Calculated properties

formula & symmetry & case & method & result & measured \\
\hline
Mg5CdS2Se4 & P1 & - & r²SCAN & volume 25.4 Å³/atom & - \\
FrScSe2 & R-3m & - & r²SCAN & volume 30.1 Å³/atom & - \\
HfCoNiSi3 & R3m & +0.5% biaxial strain in the (0001) plane & TM & density of states within about 0.2 eV of the Fermi level 0.351 states/eV per atom; energy relative to the unstrained cell 0.550 meV/atom; mean in-plane stress, positive in tension 1.336 GPa & - \\
ordered Mo0.25W0.75 & Immm & -1% biaxial strain in the (010) plane & SCAN+rVV10 & density of states within about 0.2 eV of the Fermi level 0.452 states/eV per atom; mean Fermi velocity 7.948 10⁵ m/s; energy relative to the unstrained cell 6.112 meV/atom; mean in-plane stress, positive in tension -6.089 GPa & - \\
Ca2GeSe4 & Ama2 & - & TASK & mean electron mass 0.48 m_e & - \\
AgCd2GaSe4 & I-42m & - & OFR2 & calculated smallest direct gap 0.586 eV & AgCd2GaSe4 (Pmn21): band gap 1.7 eV (293 K, optical absorption edge) \\
MnGa2S2Se2 & P1 & - & HSE06 & calculated band gap 2.81 eV & - \\
TiSn3S8 & P2/m & - & rVV10 & shear modulus (Hill average) 20.22 GPa; Young's modulus (Hill average) 51.31 GPa; Poisson's ratio (Hill average) 0.269 & - \\